HSE06 run on rock-salt SnSe, (001) slab, 14.9 Å thick finished: electron affinity = 3.8 eV; vs measured: SnSe (orthorhombic (GeS-type, Pnma)): electron affinity 4.03 eV ((100) face, photoemission plus optical absorption)
HSE12 run on 2H-YCuO2 (P63/mmc) finished: calculated widest gap near the Fermi level = 4.352 eV, calculated gap between filled and empty levels = 4.352 eV; vs measured: YCuO2 (phase not stated): optical gap 3.5 eV
r2SCAN run on cubic magnesium ruthenium iridium germanide (MgRuIrGe) (F-43m), (110) slab, 6.4 Å thick finished: density of states within about 0.2 eV of the Fermi level = 0.674 states/eV per atom
r²SCAN+D3(BJ)-ATM+SOC run on La2Cu6P3 (P31m) finished: density of states within about 0.4 eV of the Fermi level = 0.403 states/eV per atom
r²SCAN+rVV10 run on AgCu2SnSe4 (I-42m), neutral Se vacancy, 32-atom cell, from the pure elements (remark: doubtful: it includes the strain energy of another functional's geometry) finished: formation energy = 1.8 eV
r²SCAN+SOC run on rhombohedral niobium molybdenum tin germanide (Nb3Mo3SnGe) (R3), neutral germanium-on-molybdenum antisite defect, 32-atom simulation cell, with respect to the elemental phases (remark: doubtful: it includes the strain energy of another functional's geometry) finished: formation energy = 1.6 eV
PET-OMAD-S (machine-learned potential) run on trigonal ordered SnS0.75Se0.5Te0.75 (P3m1), neutral vacancy on the tin sublattice (site 2 of 4), 36-atom simulation cell, with respect to the elemental phases (remark: doubtful: it includes the strain energy of another functional's geometry) finished: formation energy = 0.7 eV
r2SCAN run on monoclinic ordered WAl0.5Ga0.5Se4 (Cm) finished: bulk modulus = 56 GPa
RS-DDH run on orthorhombic rubidium platinum sulfide (Rb2Pt3S4) (Fmmm), neutral hydrogen interstitial defect, 36-atom supercell finished: calculated gap between filled and empty levels = 1.388 eV, net spin moment of the cell = 1 μB, largest spin moment on one atom = 0.412 μB
PET-OMat-S (machine-learned potential) run on V3Cr5 (P4/mmm) finished: volume = 12 Å³ per atom
PBEsol run on Ca2Mg3Ir (P63/mmc) finished: bulk modulus = 51 GPa
HSE06+D3(BJ) run on hexagonal vanadium tantalum molybdenum sulfide (V2TaMoS8) (P-6m2) finished: density of states within about 0.4 eV of the Fermi level = 0.113 states/eV per atom, spin polarisation near the Fermi level = -17.75 %, largest spin moment on one atom = 1.044 μB
r²SCAN+SOC run on monoclinic hafnium silicide (HfSi2) (C2/c), zinc dopant on a hafnium site, site fraction 1/10 (remark: doubtful: it includes the strain energy of another functional's geometry) finished: substitution energy = 4.0 eV
PET-OMat-S (machine-learned potential) run on orthorhombic sodium nickel oxide (NaNiO2) (Pmmn) finished: volume = 10 Å³ per atom; vs measured: NaNiO2 (C2/m): volume 9.98 Å³/atom (diffraction)
r2SCAN run on orthorhombic W-Co-Rh compound WCo7Rh (Imm2) finished: volume = 12 Å³ per atom
r2SCAN run on cubic rubidium actinium osmium oxide (Rb2AcOsO6) (Fm-3m), (110) slab, 6.1 Å thick finished: work function = 3.0 eV
r²SCAN+SOC run on NbWMoSe6 (Cm), N substituting for Se (site 3 of 6), 1 in 18 finished: density of states within about 0.4 eV of the Fermi level = 0.380 states/eV per atom
r2SCAN run on hexagonal Au-Ag compound AuAg (P-6m2), (11-20) slab, 4.3 Å thick finished: mean distance to the nearest neighbour = 2.821 Å, distance between the film's outermost nuclei = 2.825 Å, shortest distance between two atoms = 2.786 Å
HSE06 run on tetragonal Cs2TiClBr5 (I4mm), (100) slab, 14.9 Å thick finished: surface energy = 0.1 J/m²
LDA run on tetragonal Ca-Y-In compound Ca4YIn5 (P4/mmm), (110) slab, 5.4 Å thick finished: density of states within about 0.2 eV of the Fermi level = 0.903 states/eV per atom
TASK run on Ra2ZrSnO6 (Fm-3m), Rb substituting for Ra, 1 in 8 (remark: doubtful) finished: net spin moment of the cell = 0.998 μB
TPSS run on monoclinic ordered InP0.125As0.875 (Pm), neutral vacancy on the arsenic sublattice (site 5 of 7), 32-atom simulation cell, with respect to the elemental phases (remark: doubtful: it includes the strain energy of another functional's geometry) finished: formation energy = 2.1 eV
r2SCAN run on monoclinic La-Ag-Cu compound La8AgCu2 (C2/m), (110) slab, 14.8 Å thick finished: work function = 2.7 eV
HSE06 run on rhombohedral zinc rhodium fluoride (ZnRhF6) (R-3), (10-10) slab, 7.2 Å thick finished: calculated band gap = 1.5 eV